Calculated properties

HSE06 predicts that a (110)-oriented Pb₃Sn₂Se₂Te₃ surface (C2/m) (8.3 Å film) has a calculated Eg (direct) of 1.194 eV.
r²SCAN+SOC predicts that substitutional Al on the Si site in AuAg₂SiSe₄ (I4̄2m) (1 in 4) has an electronic DOS in a window of about ±0.4 eV centered on the Fermi energy of 0.494 states/eV per atom.
PET-OMat-S (machine-learned potential) gives a neutral vacant Zr site (site 2 of 3) in Zr₃Ta₂Ti₃Si₈ (Pm) (32-atom cell, from the pure elements) a ΔEf of 3.44 eV.
optB88-vdW gives WMo₈ (I4/mmm) an electronic DOS in a window of about ±0.4 eV centered on the Fermi energy of 0.658 states/eV per atom.
PBEsol predicts that Sr3Hg2Sn2 (Immm) has an average volume per atom of 31.3 A^3/atom.
LDA predicts that a neutral vacant Zr site (next to 2 Ni and 10 Si) in Zr₂NiSi₃ (Fmmm) (24-atom cell, from the pure elements) (remark: doubtful: it includes the strain energy of another functional's geometry) has a ΔEf of 4.21 eV.
BLYP predicts that a (001)-oriented LaRuSn surface (C2/m) (19.9 Å film) (remark: doubtful: it includes the strain energy of another functional's geometry) has a surface energy per unit area of 0.56 J m⁻².
r²SCAN+D3(BJ)-ATM gives the (010) surface of K2SrZn2S4 (C2/m) (8.0 Å film) a surface energy per unit area of 0.72 J m⁻².
MACE-MPA-0 (machine-learned potential) predicts that a neutral vacant O site in La₂OS₂ (Ibam) (30-atom cell, from the pure elements) has a ΔEf of 5.47 eV.
MACE-MPA-0 (machine-learned potential) predicts that a (110)-oriented TaMnCo₂ surface (Fm3̄m) (4.2 Å film) has a surface energy per unit area of 2.03 J m⁻².
r²SCAN+rVV10 predicts that neutral antisite Ni on the P sublattice in SrNi₆P₂ (P4/mmm) (36-atom cell) (remark: doubtful) has a total magnetization of the cell of 8.003 μB.
PBEsol gives substitutional Li on the Hg site in CsNaHgS₂ (Cmme) (1 in 6) (remark: doubtful: the moment doesn't fit the electron count, so bands are partly filled on this k-mesh) a total magnetization of the cell of 0.806 μB and a largest atomic spin magnetic moment of 0.164 μB.
HSE06 predicts that a (100)-oriented BaPt₂As₂ surface (I4/mmm) (4.5 Å film) has an electronic DOS in a window of about ±0.2 eV centered on the Fermi energy of 0.732 states/eV per atom.
r2SCAN predicts that Zr₆PdSe₂ (P6̄2m) has a lattice parameter along the a axis of 7.522 Å, a unit-cell parameter c of 3.697 Å, a density of 7.440 g cm⁻³, an average nearest-neighbor distance of 2.792 Å and a minimum atomic pair distance r_min of 2.671 Å.
HISS gives a (100)-oriented TbRu₂P₂ surface (I4/mmm) (6.0 Å film) an electronic DOS in a window of about ±0.2 eV centered on the Fermi energy of 0.351 states/eV per atom, a spin polarisation in the vicinity of the Fermi level of 2.54 % and a largest atomic spin magnetic moment of 6.106 μB.
HISS predicts that a (110)-oriented CrTi₂Te₄ surface (C2/m) (3.6 Å film) has a net magnetization of 0.86 μ_B/atom.
HISS predicts that Ti₆Ga₂C (Fm3̄m) has an electronic DOS in a window of about ±0.4 eV centered on the Fermi energy of 0.433 states/eV per atom, a spin polarisation in the vicinity of the Fermi level of -2.02 % and a largest atomic spin magnetic moment of 0.756 μB.
v2-sregTM gives dihafnium silicide (P6̄2m) an electronic DOS in a window of about ±0.2 eV centered on the Fermi energy of 0.410 states/eV per atom.
PBEsol+D3(BJ) gives a (100)-oriented Al₆P₅Sb surface (C2) (11.8 Å film) a calculated Eg of 0.83 eV.
HSEsol predicts that the (11-20) surface of FeCo3Pd2 (P3m1) (3.9 Å film) (remark: doubtful: it includes the strain energy of another functional's geometry) has a surface energy per unit area of 1.92 J m⁻².
HSE06 gives Cu substituting for Pd in MgPdNiIn (F-43m) (12.5% Cu) an electronic DOS in a window of about ±0.4 eV centered on the Fermi energy of 0.337 states/eV per atom.
PBEsol predicts that a (110) film of Ta3Nb4Rh (about 9 Å thick, with Mo for the outermost Nb) has a vacuum work function of 4.68 eV.
SCAN+rVV10 gives a sheet of hafnium diselenide (R3̄m) (2 layers) a cleaving energy of 0.25 J m⁻².
optB86b-vdW predicts that a sheet of MgI2 (R-3m) (2 layers) has a calculated Eg of 3.61 eV.
r2SCAN gives substitutional Ca on the Ba site in Ba₃Pt₄Sn₄ (I4̄2m) (1 in 9) an electronic DOS in a window of about ±0.4 eV centered on the Fermi energy of 0.569 states/eV per atom.
r2SCAN gives a (112̄0)-oriented RbScGeBr₆ surface (P312) (3.5 Å film) an electron affinity of 3.37 eV.
HSE06 gives substitutional Sc on the Ba site in hexagonal perovskite barium nickelate (1 in 6) a substitution energy of -0.89 eV.
HSE06+D3(BJ) predicts that o-silicon diphosphide (Pnma) has a calculated Eg of 1.98 eV. In experiments on it, the optical gap is 2.06 eV (5.5 K, A-exciton photoluminescence).
r²SCAN+D3(BJ) gives a neutral vacant W site (next to 2 S and 4 Se) in TaW₃S₅Se₃ (Pm) (24-atom cell, from the pure elements) a ΔEf of 4.10 eV.
HSE06 predicts that a (100)-oriented Ba₂CdSb₂ surface (Cmc2₁) (9.7 Å film) has a surface energy per unit area of 0.64 J m⁻².
HSEsol predicts that a (101̄0)-oriented Sc₃RuGa₂Al₃ surface (P6̄2m) (17.2 Å film) (remark: doubtful: it includes the strain energy of another functional's geometry) has a surface energy per unit area of 1.78 J m⁻².
HISS predicts that a (112̄0)-oriented InAl₄AsSb₄ surface (R3m) (8.7 Å film) has a calculated Eg (direct) of 1.992 eV.